First-principles data

Task: estimate the r2SCAN meta-GGA result for Ti3VO4 (space group Pm-3n, No. 223).
Answer: max. atomic moment 0.46 μ_B, magnetization 0.07 T and absolute spin polarisation at the Fermi level 46 %

Task: estimate the r²SCAN+rVV10 result for Cu16Cd8Sn7MoTe24Se7F (space group Cm) (remark: the magnetic order is undecided).
Answer: max. atomic moment 1.48 μ_B, magnetization 0.02 T and lowest energy among non-FM spin configurations, referenced to FM 0.0 meV per magnetic atom

Q: What does r2SCAN meta-GGA give for Mn2Co2Ni2SnGe (space group Pmmm, No. 47)?
A: The max. atomic moment is 3.70 μ_B, the magnetization is 1.24 T, the absolute spin polarisation at the Fermi level is 22 % and the lowest energy among non-FM spin configurations, referenced to FM is 137 meV per magnetic atom.

Q: What does r2SCAN meta-GGA give for CsSc6Se8 (space group P2/m, No. 10) (remark: the magnetic order is undecided)?
A: The max. atomic moment is 0.12 μ_B, the magnetization is 0.01 T and the absolute spin polarisation at the Fermi level is 45 %.

Task: estimate the r2SCAN meta-GGA result for RbSr2GdSn12O16 (space group P1) (remark: the magnetic order is undecided).
Answer: max. atomic moment 6.87 μ_B, magnetization 0.13 T and lowest energy among non-FM spin configurations, referenced to FM 0.0 meV per magnetic atom

Task: estimate the r²SCAN+rVV10 result for Rb6Bi7Te14 (space group P-3m1) (remark: the magnetic order is undecided).
Answer: max. atomic moment 0.11 μ_B, magnetization 0.01 T, absolute spin polarisation at the Fermi level 17 % and lowest energy among non-FM spin configurations, referenced to FM 0.0 meV per magnetic atom

Q: What does r²SCAN+rVV10 give for Cs2CoAl4Si2 (space group I4/mmm, No. 139)?
A: The max. atomic moment is 0.79 μ_B, the magnetization is 0.00 T, the absolute spin polarisation at the Fermi level is 0.00 % and the lowest energy among non-FM spin configurations, referenced to FM is -49 meV per magnetic atom.

Task: estimate the r2SCAN meta-GGA result for PaCo2Zn (space group Fm-3m, No. 225).
Answer: max. atomic moment 1.06 μ_B, magnetization 0.23 T, absolute spin polarisation at the Fermi level 30 % and lowest energy among non-FM spin configurations, referenced to FM 55 meV per magnetic atom

As measured, FePd (CuAu type, P4/mmm) has an ordered moment of 2.9 μB (for Fe, ordered state). As measured, FePd (P4/mmm) has a saturation magnetisation of 1.382 T.
Task: estimate the r2SCAN meta-GGA result for FePd (space group C2/m, No. 12).
Answer: max. atomic moment 3.22 μ_B, magnetization 1.44 T, absolute spin polarisation at the Fermi level 60 % and lowest energy among non-FM spin configurations, referenced to FM 39 meV per magnetic atom

Q: What does r²SCAN+U give for GdMo5O8 (space group P21/c, No. 14)?
A: The max. atomic moment is 6.87 μ_B, the magnetization is 0.00 T and the lowest energy among non-FM spin configurations, referenced to FM is -269 meV per magnetic atom.

Q: What does r2SCAN meta-GGA give for Cr2VMo2O12 (space group Pbcn, No. 60) (remark: the magnetic order is undecided)?
A: The max. atomic moment is 1.94 μ_B, the magnetization is 0.00 T, the absolute spin polarisation at the Fermi level is 0.00 % and the lowest energy among non-FM spin configurations, referenced to FM is -4 meV per magnetic atom.

Task: estimate the r2SCAN meta-GGA result for Gd2Mn2O7 (space group P21, No. 4) (remark: the magnetic order is undecided).
Answer: max. atomic moment 6.89 μ_B, magnetization 0.62 T and lowest energy among non-FM spin configurations, referenced to FM -2 meV per magnetic atom

Q: What does r2SCAN meta-GGA give for Ti6AgAu (space group Pm-3)?
A: The max. atomic moment is 0.35 μ_B, the magnetization is 0.00 T, the absolute spin polarisation at the Fermi level is 0.00 % and the lowest energy among non-FM spin configurations, referenced to FM is -6 meV per magnetic atom.

Task: estimate the r2SCAN meta-GGA result for Ni5Ir10Au3 (space group P4/mmm) (remark: the magnetic order is undecided).
Answer: max. atomic moment 0.66 μ_B, magnetization 0.00 T, absolute spin polarisation at the Fermi level 0.00 % and lowest energy among non-FM spin configurations, referenced to FM -2 meV per magnetic atom

Q: What does r2SCAN meta-GGA give for CaHf12PbGe4C6 (space group P-6, No. 174) (remark: the magnetic order is undecided)?
A: The max. atomic moment is 0.14 μ_B, the magnetization is 0.04 T and the absolute spin polarisation at the Fermi level is 24 %.

Task: estimate the r2SCAN meta-GGA result for Na7Pr16CuGeRu7O48 (space group P-1) (remark: 4f moments left out; the magnetic order is undecided).
Answer: max. atomic moment 1.59 μ_B and magnetization 0.02 T

Q: What does r2SCAN meta-GGA give for Y6Ni2Sn (space group Immm, No. 71) (remark: the magnetic order is undecided)?
A: The max. atomic moment is 0.05 μ_B, the magnetization is 0.02 T, the absolute spin polarisation at the Fermi level is 8 % and the lowest energy among non-FM spin configurations, referenced to FM is 1 meV per magnetic atom.

Task: estimate the r²SCAN+U result for Li15W4O20 (space group P-1, No. 2) (remark: the magnetic order is undecided).
Answer: max. atomic moment 0.58 μ_B, magnetization 0.03 T and lowest energy among non-FM spin configurations, referenced to FM 0.0 meV per magnetic atom

Measurements on MnO2 (rutile, P42/mnm) find an ordered moment of 2.34 μB (for Mn, neutron scattering).
Q: What does r²SCAN+U give for MnO2 (space group Pnnm, No. 58)?
A: The max. atomic moment is 2.70 μ_B, the magnetization is 0.00 T and the lowest energy among non-FM spin configurations, referenced to FM is -15 meV per magnetic atom.

Task: estimate the r²SCAN+U result for SrV5As4O17 (space group P4, No. 75) (remark: the magnetic order is undecided).
Answer: max. atomic moment 0.70 μ_B, magnetization 0.03 T and lowest energy among non-FM spin configurations, referenced to FM -7.8 meV per magnetic atom

Task: estimate the r2SCAN meta-GGA result for Fe2PtB (space group Cmcm, No. 63).
Answer: max. atomic moment 3.15 μ_B, magnetization 0.14 T, absolute spin polarisation at the Fermi level 3 % and lowest energy among non-FM spin configurations, referenced to FM -39 meV per magnetic atom

In the lab, Ho2Mn2O7 (Fd-3m) shows a saturation moment per atom of 1.127 μB (powder, SQUID saturation magnetisation at 5 K).
Q: What does r²SCAN+U give for Ho2Mn2O7 (space group Imm2, No. 44) (remark: 4f moments left out; the magnetic order is undecided)?
A: The max. atomic moment is 2.66 μ_B, the magnetization is 0.58 T and the lowest energy among non-FM spin configurations, referenced to FM is 0.0 meV per magnetic atom.

Q: What does r2SCAN meta-GGA give for Ni2Ir (space group Cmcm, No. 63)?
A: The max. atomic moment is 0.90 μ_B, the magnetization is 0.82 T, the absolute spin polarisation at the Fermi level is 35 % and the lowest energy among non-FM spin configurations, referenced to FM is 47 meV per magnetic atom.

Task: estimate the r2SCAN meta-GGA result for Sc6RuSb2 (space group P-62m, No. 189) (remark: the magnetic order is undecided).
Answer: max. atomic moment 0.17 μ_B, magnetization 0.03 T, absolute spin polarisation at the Fermi level 25 % and lowest energy among non-FM spin configurations, referenced to FM 1 meV per magnetic atom

Q: What does r²SCAN+U give for Y2Cu2O5 (space group Pna21, No. 33) (remark: the magnetic order is undecided)?
A: The max. atomic moment is 0.67 μ_B, the magnetization is 0.00 T and the lowest energy among non-FM spin configurations, referenced to FM is 0.0 meV per magnetic atom.

Task: estimate the r2SCAN meta-GGA result for CaFe3Co2 (space group P6/mmm, No. 191).
Answer: max. atomic moment 2.91 μ_B, magnetization 1.51 T, absolute spin polarisation at the Fermi level 56 % and lowest energy among non-FM spin configurations, referenced to FM 113 meV per magnetic atom

Q: What does r2SCAN meta-GGA give for Ni8PdPt3Ir4O32 (space group P2, No. 3)?
A: The max. atomic moment is 0.97 μ_B, the magnetization is 0.10 T, the absolute spin polarisation at the Fermi level is 78 % and the lowest energy among non-FM spin configurations, referenced to FM is 15 meV per magnetic atom.

Q: What does r2SCAN meta-GGA give for CrNb5Se8 (space group Pm, No. 6) (remark: the magnetic order is undecided)?
A: The max. atomic moment is 2.67 μ_B, the magnetization is 0.05 T, the absolute spin polarisation at the Fermi level is 5 % and the lowest energy among non-FM spin configurations, referenced to FM is 1 meV per magnetic atom.

Q: What does r2SCAN meta-GGA give for Ca3Ir2 (space group R-3, No. 148) (remark: the magnetic order is undecided)?
A: The max. atomic moment is 0.19 μ_B, the magnetization is 0.05 T and the absolute spin polarisation at the Fermi level is 31 %.

Task: estimate the r²SCAN+U+rVV10 result for Na2Fe3O6 (space group C2/m, No. 12) (remark: the magnetic order is undecided).
Answer: max. atomic moment 3.95 μ_B, magnetization 0.37 T and lowest energy among non-FM spin configurations, referenced to FM -6 meV per magnetic atom

Task: estimate the r2SCAN meta-GGA result for CrSn3Ge12Te16 (space group R3m, No. 160) (remark: the magnetic order is undecided).
Answer: max. atomic moment 3.85 μ_B, magnetization 0.05 T, absolute spin polarisation at the Fermi level 100 % and lowest energy among non-FM spin configurations, referenced to FM -0.6 meV per magnetic atom

Q: What does r2SCAN meta-GGA give for Sc2Zr10Ga4C7Br (space group R3m, No. 160) (remark: the magnetic order is undecided)?
A: The max. atomic moment is 0.49 μ_B, the magnetization is 0.03 T, the absolute spin polarisation at the Fermi level is 6 % and the lowest energy among non-FM spin configurations, referenced to FM is 0.0 meV per magnetic atom.